Simulation summary

crystal  symmetry  system  functional  remark  result  lab value
tetragonal lead monoxide  -  -  rev-vdW-DF2  -  volume 20.5 Å³ per atom  volume 19.83 Å³/atom (295 K, diffraction)
Hf1 O7 Si1 Y2  Cm  (010) slab, 13.8 Å film  GGA-PBE  doubtful: it includes the strain energy of another functional's geometry  surface energy 1.10 J/m²  -
Mo1 Re1 S2 Se2  P1  neutral interstitial S (S_{i}), 24-atom cell, from the pure elements  r²SCAN  doubtful: it includes the strain energy of another functional's geometry  formation energy 3.30 eV  -
orthorhombic molybdenum hemicarbide  -  (001) slab, 7.8 Å film  GGA-PBE  -  surface energy 3.20 J/m²  -
ScAg2  -  (001) film, about 14 Å thick, with Zn for the outermost Ag  PW91  -  work function 3.89 eV  -
gallium aluminum arsenide Ga2AlAs3  P3m1  neutral Al on the As site (Al_{As}) (next to 4 Ga), 24-atom cell  GGA-PBEsol  -  mean outward shift of the defect site's first shell of neighbours 0.045 Å; largest shift of a host atom 0.071 Å  -
3C-carborundum  F-43m  (110) slab, 9.3 Å film, hydrogen-capped  GGA-PBE  -  surface energy relative to the bulk and H2 molecules -0.176 J/m²  -
Ge1 Ni1 Ru1 Si1  Pmn2_1  (010) slab, 16.5 Å film  r²SCAN  -  surface energy 2.36 J/m²  -
C1 Hf2 N2 Nb1  I4mm  -  GGA-PBE  -  density of states within about 0.4 eV of the Fermi level 0.318 states/eV per atom  -
Cu3TeS3Cl  R3m  Se substituting for Cl, under +0.8% of biaxial strain in the (0001) plane, 1 in 4  GGA-PBE  -  lattice constant a 7.497 Å; lattice constant c 10.24 Å; mean distance from the doped site to its 3 nearest neighbours 2.386 Å; change in volume per atom -0.219 %  -
copper gallium disulfide (CuGaS2)  P3m1  neutral S vacancy (V_{S}) (next to 3 Cu and 1 Ga), under -4.5% of biaxial strain in the (0001) plane, 36-atom cell  GGA-PBE  -  mean outward shift of the defect site's first shell of neighbours -0.683 Å; largest shift of a host atom 0.841 Å  -
α-stannous oxide  P4/nmm  Ga on the Sn site (Ga_{Sn}), under -0.75% of biaxial strain in the (001) plane, 1 in 16  rVV10  -  density of states within about 0.4 eV of the Fermi level 0.096 states/eV per atom  -
B2 ruthenium monoaluminide  -  -  r²SCAN  -  density of states within about 0.2 eV of the Fermi level 0.769 states/eV per atom; mean Fermi velocity 5.732 10⁵ m/s  -
ordered Sn0.5Ge0.5Bi2Te4  C2/m  2D sheet, 1 layer  HSE06@PBE  -  ionization potential 5.12 eV  -
2H-zinc(II) sulfide  -  neutral S vacancy (V_{S}), 36-atom cell  GGA-PBEsol  -  mean outward shift of the defect site's first shell of neighbours -0.318 Å; largest shift of a host atom 0.517 Å  -
ordered W0.25Mo0.75Se0.25Te1.75  P3m1  neutral W on the Te site (W_{Te}) (site 5 of 7), 36-atom cell  optB86b-vdW  -  net spin moment of the cell 0.000 μB; largest spin moment on one atom 0.001 μB  -
PtNiCu2  Pmm2  (110) surface, 8.5 Å film  MACE-MPA-0 (machine-learned potential)  -  surface energy 1.40 J/m²  -
ordered Ge0.9Si0.1  R3m  Sb on the Ge site (Sb_{Ge}) (site 4 of 9), 1 in 36  GGA-PBEsol  doubtful: it includes the strain energy of another functional's geometry  substitution energy 0.71 eV  -
hafnium vanadium oxide HfVO4  Cmmm  -  GGA-PBEsol  -  lattice constant a 6.527 Å; lattice constant b 6.590 Å; lattice constant c 3.080 Å; density 7.356 g/cm³; mean distance to the nearest neighbour 1.951 Å; mean distance from Hf to its 6 nearest neighbours 2.060 Å  -
Ge1 O6 Pb1 Ti2  I4mm  -  GGA-PBE  -  mean electronic relative permittivity 5.739; long-wavelength refractive index (mean over directions) 2.396  -
indium gallium antimonide InGa2Sb3  Cm  neutral Ga vacancy (V_{Ga}), 30-atom cell, from the pure elements  SCAN  doubtful: it includes the strain energy of another functional's geometry  formation energy 2.50 eV  -
iron aluminum gallium fluoride FeAlGaF9  P3m1  -  LDA+U  -  largest spin moment on one atom 4.269 μB  -
titanium palladium silicide TiPdSi2  Pmc2_1  (010) slab, 4.8 Å film  MACE-MPA-0 (machine-learned potential)  -  surface energy 1.36 J/m²  -
ruthenium nickel germanide RuNiGe2  P4/mmm  (110) slab, 4.3 Å film  revPBE  -  density of states within about 0.2 eV of the Fermi level 0.627 states/eV per atom  -